Mo2FeB2 [P4/mbm], +2% [100] uniaxial strain, lateral dimensions fixed by SCAN → calculated VBM–CBM gap 0.00 eV
rhombohedral CdSnO3, (0001) biaxial strain, ε = -1.5% by PBEsol → conduction-band effective mass 0.17 m_0
cubic BaTiO3 [Pm-3m] by r2SCAN → mean atomic volume 12.9 Å^3/atom; vs experiment: volume 12.87 Å³/atom (diffraction)
ReMoO5 [Cc], (100) biaxial strain, ε = +1% by MACE-MPA-0 (machine-learned potential) → mean atomic volume 12.3 Å^3/atom
Na2TaNbO6 [Fm-3m] by MACE-MPA-0 (machine-learned potential) (remark: without LO-TO splitting) → highest-frequency Γ mode without LO–TO splitting 931 cm^-1
wurtzite GaSb [P63mc] by BLYP (remark: without LO-TO splitting) → highest-frequency Γ mode without LO–TO splitting 196 cm^-1; vs experiment: GaSb (zinc blende, F-43m): highest zone-centre phonon 225.6 cm⁻¹ (Raman scattering)
Ni2In3 [P-3m1], +1.5% biaxial strain in the (11-20) plane by r2SCAN → N(E) within ~0.2 eV of EF 0.306 states/eV per atom
In3AlN4 [Pm] by PBEsol → calculated VBM–CBM gap 0.24 eV